Heusler TiCo2Al; PBEsol+SOC; density of states within about 0.2 eV of the Fermi level: 0.492 states/eV per atom; largest spin moment on one atom: 0.573 μB; largest orbital moment on one atom, in size: 0.015 μB [lab value: ordered moment 0.35 μB (for Co)]
Mo2CuAl3 [P63/mmc]; DFT-PBEsol; density of states within about 0.4 eV of the Fermi level: 0.476 states/eV per atom
Pt5B2 [C2/c]; DFT-PBEsol; density of states within about 0.4 eV of the Fermi level: 0.371 states/eV per atom; shear modulus (Hill average): 37.21 GPa; Young's modulus (Hill average): 106.4 GPa; Poisson's ratio (Hill average): 0.430; longitudinal speed of sound in a polycrystal: 4.119 km/s; transverse speed of sound in a polycrystal: 1.441 km/s
AlBN2 [C222], O_{N} (next to 4 B), under +3% of biaxial strain in the (110) plane ({100} on the underlying cubic axes), 1 in 16; DFT-PBEsol (remark: doubtful); net spin moment of the cell: 0.088 μB; largest spin moment on one atom: 0.001 μB
FeCoMn4 [P21/m]; DFT-PBEsol (remark: doubtful); volume: 10 Å³/atom
ordered Sn0.5Si3.5Ge3C [Cm]; DFT-PBEsol; lattice constant a: 6.529 Å; lattice constant b: 3.777 Å; lattice constant c: 24.89 Å
Hf2S [P63/mmc], Pd substituting for Hf, 6.25% Pd; DFT-r2SCAN; lattice constant a: 3.371 Å; lattice constant c: 11.77 Å; mean distance from the doped site to its 3 nearest neighbours: 2.724 Å; change in volume per atom: -0.380 %
ordered Ta0.5Nb0.5N [P-6m2], (11-20) surface, 4.4 Å film; vdW-DF-cx; work function: 3.8 eV
Cs3ClBr2 [P-3m1], (10-10) surface, 17.4 Å film; DFT-HSE06; calculated smallest direct gap: 4.585 eV
CsBr3 [R-3m], (11-20) surface, 12.8 Å film; DFT-r2SCAN; surface energy: 0.1 J/m2
YCo2P2 [P4/nmm], (100) surface, 3.9 Å film; PBEsol+DMFT; largest lasting moment of a d shell in the paramagnet: 0.567 μB; largest instantaneous moment of a d shell: 1.491 μB; mass enhancement of the quasiparticles: 1.715
Ba2SrTiAl2O9 [P-3m1]; WC (remark: doubtful: it includes the strain energy of another functional's geometry); energy of mixing from Sr3TiAl2O9 and Ba3TiAl2O9 in the P-3m1 structure: 5.533 meV/atom
Mg4Sc5Au [P4/mmm], neutral Mg vacancy (8-fold site), 40-atom cell, from the pure elements; BLYP (remark: doubtful: it includes the strain energy of another functional's geometry); formation energy: 1.5 eV
Cu3AsS4 [P-43m]; DFT-HSE06; density of states within about 0.4 eV of the Fermi level: 0.124 states/eV per atom
Sr4RhAg2, (110)-oriented film, about 13 Å thick (on the ordered crystal's own axes); DFT-PBEsol; work function: 2.6 eV
Hf4SSe4Te3 [P1], neutral Hf vacancy (next to 2 S and 4 Se), 24-atom cell; r2SCAN+D3(BJ) (remark: doubtful: the cell, or its vacuum, may be too small for this result); mean outward shift of the defect site's first shell of neighbours: 0.110 Å; largest shift of a host atom: 0.692 Å
AgCuZnGeTe4 [I-4], Au_{Ag}, 1 in 4; DFT-HSE06; density of states within about 0.4 eV of the Fermi level: 0.035 states/eV per atom
ordered MoSe0.5Te1.5 [C2/m], free-standing 2D crystal, 1 layer; vdW-DF-C09; formation energy: -0.2 eV/atom
TiTe [P4/nmm]; r2SCAN+D3(BJ); density of states within about 0.4 eV of the Fermi level: 0.706 states/eV per atom
InGa2PSb2 [Cm], (010) surface, 6.4 Å film; DFT-HSE06; mean distance to the nearest neighbour: 2.491 Å; distance between the film's outermost nuclei: 5.032 Å; shortest distance between two atoms: 2.323 Å
AgCu2Al [P4mm], (110) surface, 8.7 Å film; DFT-HSE06; density of states within about 0.2 eV of the Fermi level: 0.290 states/eV per atom
Ba2In2O5 [P4/mmm]; WC (remark: doubtful: it includes the strain energy of another functional's geometry); formation energy: -2.1 eV/atom
Ti3FeCo2 [P4/mmm]; DFT-r2SCAN (remark: doubtful); density of states within about 0.4 eV of the Fermi level: 0.549 states/eV per atom; spin polarisation near the Fermi level: 51.17 %; largest spin moment on one atom: 1.470 μB
MnCo4Ni8 [C2/m]; MEAM (force field); bulk modulus: 191 GPa